DFT results

| Formula | Symmetry | Case | experiment | Theory | Mean atomic volume [Å^3/atom] |
|---|---|---|---|---|---|
| Bi<sub>3</sub>Se<sub>4</sub> | R-3m | +0.8% uniaxial strain along [11-20] | unstrained Bi3Se4 (R-3m): volume 29.67 Å³/atom (diffraction) | GFN1-xTB (tight binding) | 26 |
| W2In2PGe | Amm2 | - | - | PBE+D3(BJ) | 19 |
| NaYPd<sub>10</sub> | P6/mmm | -1.6% uniaxial strain along [0001] | - | SevenNet-l3i5 (machine-learned potential) | 18 |
| Y<sub>3</sub>Pd<sub>4</sub> | R-3 | at 2 GPa | - | PET-OMAD-S (machine-learned potential) | 20 |
| Cd<sub>3</sub>Hg<sub>3</sub>S<sub>5</sub>Se | P3m1 | - | - | MACE-MPA-0 (machine-learned potential) | 27 |
| Ti<sub>3</sub>Co<sub>2</sub>NiSi<sub>3</sub> | Amm2 | +1.5% biaxial strain in the (001) plane | - | SevenNet-l3i5 (machine-learned potential) | 13 |
| TaSi<sub>3</sub>C<sub>4</sub> | P3m1 | - | - | GGA-PBE | 11 |
| NaFeMnO<sub>4</sub> | Imma | - | - | PBE+U | 12 |
| In3GaP4 | P-4m2 | -0.8% biaxial strain in the (001) plane | - | MACE-MPA-0+D3(BJ) (machine-learned potential) | 24 |
| m-Li<sub>2</sub>ZrO<sub>3</sub> | - | - | - | MACE-MPA-0 (machine-learned potential) | 10 |
| ordered Sn<sub>0.5</sub>Ge<sub>0.5</sub>O | Pmc2<sub>1</sub> | - | - | rev-vdW-DF2 | 17 |
| B2AsSb | P3m1 | - | - | PET-MAD-S 1.6 (machine-learned potential) | 16 |
| MoRu | P-6m2 | +2.4% biaxial strain in the (0001) plane | - | r2SCAN+SOC | 15 |
| MgCdSTe | P3m1 | +2% biaxial strain in the (0001) plane | - | PBE+D3(BJ) | 30 |
| bcc Ta | - | - | volume 18.06 Å³/atom (diffraction) | EAM (force field) | 18 |
| polar orthorhombic HfO<sub>2</sub> | Pca2<sub>1</sub> | +2% uniaxial strain along [100] | unstrained HfO2 (P21/c): volume 11.53 Å³/atom (diffraction) | CHGNet 0.3.0+D3(BJ) (machine-learned potential) | 11 |
| Y<sub>2</sub>Re<sub>4</sub>SiGeC<sub>2</sub> | Amm2 | - | - | r²SCAN | 16 |
| Mn2Co4HgGe | R-3m | - | - | GGA-PBE | 13 |
| ordered Zr<sub>0.5</sub>Ti<sub>0.5</sub>S<sub>2</sub> | P-3m1 | - | - | PBE+D3(BJ) | 20 |
| trirutile ZnTa<sub>2</sub>O<sub>6</sub> | - | -1.6% uniaxial strain along [110] | unstrained ZnTa2O6 (Pbcn): volume 11.32 Å³/atom (diffraction) | PET-OMat-S (machine-learned potential) | 12 |
| rock salt PbS | - | - | volume 25.86 Å³/atom (120 K, diffraction) | LDA | 25 |
| Li<sub>2</sub>Ni<sub>2</sub>SeO<sub>6</sub> | C2/m | - | - | PBE+U | 10 |
| Pb8Cd2S5Te5 | Cm | +1% uniaxial strain along [100] | - | GGA-PBE | 31 |
| ordered Ge<sub>0.25</sub>Si<sub>0.75</sub>O<sub>2</sub> | C2/m | +2% biaxial strain in the (010) plane | - | PET-MAD-S 1.6 (machine-learned potential) | 8 |
| NiP<sub>2</sub>TiSe<sub>6</sub> | C2 | - | - | rev-vdW-DF2 | 23 |
| zinc blende GaAs | F-43m | - | volume 22.59 Å³/atom (diffraction) | LAK | 24 |
| Sr<sub>2</sub>BiTaO<sub>6</sub> | Pmm2 | - | - | rev-vdW-DF2 | 17 |
| W4S3Se5 | P3m1 | P3m1 order with 10% unlike pairs | - | PBE+D3(BJ) | 19 |
| Sn<sub>2</sub>GeSiO<sub>8</sub> | Pm | +3% biaxial strain in the (001) plane | - | GGA-PBEsol | 11 |
| KCuZrS3 | Cmcm | +2% biaxial strain in the (100) plane | - | GGA-PBE | 23 |
| RbAu | Pm-3m | - | volume 34.41 Å³/atom (293 K, diffraction) | PET-MAD-S 1.6 (machine-learned potential) | 34 |
| Hf<sub>3</sub>Si<sub>3</sub>N<sub>8</sub> | R3 | - | - | GGA-PBEsol | 11 |